Simulation summary

[PBE+D3(BJ)] ReMo2TaS8 (space group Pmm2, No. 25), +2% biaxial strain in the (010) plane: unit-cell parameter a = 3.227 Å, unit cell dimension b = 12.02 Å, c = 5.588 Å, mass per unit volume = 6.246 g cm⁻³, mean NN distance = 2.413 Å, shortest S nearest-neighbour distance = 2.401 Å
[r2SCAN] marcasite-type NiAs2, +1.6% biaxial strain in the (001) plane: unit-cell parameter a = 4.824 Å, unit cell dimension b = 5.862 Å, c = 3.503 Å, mass per unit volume = 6.991 g cm⁻³, mean NN distance = 2.376 Å, shortest As nearest-neighbour distance = 2.376 Å; vs experiment: NiAs2 (Pnnm): a = 4.758, b = 5.795, c = 3.544 Å (diffraction, on the paper's own axes); unstrained NiAs2 (rammelsbergite, Pnnm): density = 7.091 g/cm³ (X-ray density)
[PBEsol] TlAuNBi (space group R3m, No. 160), at 3 GPa: unit-cell parameter a = 3.479 Å, c = 25.09 Å, mass per unit volume = 11.83 g cm⁻³, mean NN distance = 2.334 Å, mean first-shell distance at the Bi site = 2.815 Å
[PBE] Ru12Mn4Re12Ti (space group I-43m, No. 217): unit-cell parameter a = 9.505 Å
[PBE+U] farringtonite-type Co3P2O8: unit-cell parameter a = 5.085 Å, unit cell dimension b = 8.439 Å, c = 8.912 Å, lattice angle β of the conventional cell = 120.3 degrees; vs experiment: a = 5.063, b = 8.361, c = 8.788 Å (farringtonite-type monoclinic, P21/c setting, powder XRD, on the paper's own axes)
[PBE+D3(BJ)] InGaSe2Te (space group R3m): unit-cell parameter a = 3.966 Å, c = 26.93 Å, mass per unit volume = 6.381 g cm⁻³, mean NN distance = 2.721 Å, shortest In nearest-neighbour distance = 2.683 Å, distance from indium to the furthest atom in its first coordination sphere = 2.905 Å
[LDA] ZrHfCN (space group Cm, No. 8): unit-cell parameter a = 10.68 Å, unit cell dimension b = 3.221 Å, c = 9.111 Å, mass per unit volume = 10.39 g cm⁻³, mean NN distance = 2.261 Å, lattice angle β of the conventional cell = 115.2 degrees
[r2SCAN] HgCdSSe (space group P3m1, No. 156), at 4 GPa: unit-cell parameter a = 4.183 Å, c = 6.830 Å, mass per unit volume = 6.804 g cm⁻³, mean NN distance = 2.532 Å, average of the 4 shortest interatomic distances from the Hg site = 2.560 Å
[rVV10] ordered W0.25Mo0.75Te2 (space group Pmm2, No. 25), -1% biaxial strain in the (010) plane: unit-cell parameter a = 3.562 Å, unit cell dimension b = 14.31 Å, c = 6.172 Å, mass per unit volume = 7.877 g cm⁻³, mean NN distance = 2.759 Å, shortest Mo nearest-neighbour distance = 2.758 Å
[PBEsol] tetragonal WO3 (space group P4/nmm, No. 129): unit-cell parameter a = 5.338 Å, c = 3.914 Å, mass per unit volume = 6.905 g cm⁻³, mean NN distance = 1.837 Å, smallest separation between any tungsten atom and another atom = 1.772 Å; vs experiment: a = 5.25, c = 3.915 Å (tetragonal, above 700 °C); WO3 (P21/c): density = 7.16 g/cm³ (specific gravity)
[r2SCAN] WMoZrHf3N6 (space group R3, No. 146), -1.2% biaxial strain in the (0001) plane: unit-cell parameter a = 5.154 Å, c = 17.46 Å, mass per unit volume = 12.29 g cm⁻³, mean NN distance = 2.221 Å, shortest W nearest-neighbour distance = 2.189 Å, distance from tungsten to the furthest atom in its first coordination sphere = 2.228 Å
[PBE+D3(BJ)] MoTaSSe3 (space group P3m1, No. 156), +0.5% biaxial strain in the (0001) plane: unit-cell parameter a = 3.339 Å, c = 12.47 Å, mass per unit volume = 7.527 g cm⁻³, mean NN distance = 2.522 Å, shortest Ta nearest-neighbour distance = 2.460 Å, distance from tantalum to the furthest atom in its first coordination sphere = 2.592 Å
[PBE] PtPdGeSi (space group Pm, No. 6), -3% biaxial strain in the (100) plane: unit-cell parameter a = 5.914 Å, unit cell dimension b = 3.530 Å, c = 5.968 Å, mass per unit volume = 10.72 g cm⁻³, mean NN distance = 2.464 Å, shortest Si nearest-neighbour distance = 2.438 Å
[rVV10] WMoSe2Te2 (space group P3m1), +1.5% biaxial strain in the (0001) plane: unit-cell parameter a = 3.525 Å, c = 27.22 Å, mass per unit volume = 7.856 g cm⁻³, mean NN distance = 2.669 Å, shortest Mo nearest-neighbour distance = 2.610 Å, distance from molybdenum to the furthest atom in its first coordination sphere = 2.752 Å
[PBEsol] Ni2InSb (space group Pmn21): unit-cell parameter a = 3.837 Å, unit cell dimension b = 6.102 Å, c = 5.485 Å, mass per unit volume = 9.153 g cm⁻³, mean NN distance = 2.559 Å, shortest In nearest-neighbour distance = 2.647 Å
[PBEsol] Zn2Na2SiSe (space group P4mm, No. 99), -1.5% biaxial strain in the (001) plane: unit-cell parameter a = 4.097 Å, c = 7.133 Å, mass per unit volume = 3.935 g cm⁻³, mean NN distance = 2.659 Å, shortest Se nearest-neighbour distance = 2.765 Å, distance from selenium to the furthest atom in its first coordination sphere = 3.004 Å